double perovskite Ba2CoMoO6; DFT-HSE06; calculated energy band gap: 2.77 eV
LaAsO3 (P21/c); DFT-HSE06; calculated energy band gap: 4.92 eV
BaZnF4 (barium zinc fluoride) (I41/a); DFT-HSE06; calculated energy band gap: 7.54 eV
PaNp4S10 (I4/m); DFT-HSE06; calculated energy band gap: 0.28 eV
Rb4Pa3NpS12 (Im-3m); DFT-HSE06 (remark: HSE06's gap comes out well under the semilocal one, so its electrons may have settled in another state); calculated energy band gap: 0.00 eV
Eu2SI (R-3m); r2SCAN+rVV10; calculated energy band gap: 0.00 eV
Na2ThTeO6 (R-3); DFT-HSE06; calculated energy band gap: 5.14 eV
Tl2FeCl2F2 (C2/m); DFT-HSE06; calculated energy band gap: 3.38 eV
AgPuCl6 (R-3); r2SCAN+rVV10; calculated energy band gap: 0.45 eV
CrO2Cl2 (P21); DFT-HSE06; calculated energy band gap: 3.46 eV
C18H19NO2 (P-1); DFT-HSE06; calculated energy band gap: 4.17 eV
Ag5Ga2Sn2 (P-1); DFT-r2SCAN; calculated energy band gap: 0.00 eV
CaMn2O4 (Pnma); DFT-HSE06; calculated energy band gap: 1.64 eV
K2Hf(OH)6 (R-3); DFT-HSE06; calculated energy band gap: 6.92 eV
Sr2AgN (Cmcm); DFT-r2SCAN; calculated energy band gap: 0.00 eV
C20H16Cd2N10O16 (P-1); DFT-HSE06; calculated energy band gap: 3.05 eV
CaAgSb (P-62m); DFT-HSE06; calculated energy band gap: 0.09 eV
La2MnCrO6 (P21/c); DFT-HSE06; calculated energy band gap: 2.05 eV
NiSi(BO3)2 (R-3); r2SCAN+U; calculated energy band gap: 4.49 eV
InPS4 (P21/c); DFT-HSE06; calculated energy band gap: 2.89 eV [expt.: InPS4 (I-4): band gap = 3.44 eV]
ZnIn3AsTe4 (P1); DFT-HSE06; calculated energy band gap: 1.47 eV
Na2BaPa2O7 (I4/mmm); DFT-HSE06; calculated energy band gap: 5.12 eV
LiLu2OsO6 (P21/c); DFT-r2SCAN; calculated energy band gap: 1.22 eV
SrInF5 (C2/c); DFT-HSE06; calculated energy band gap: 7.34 eV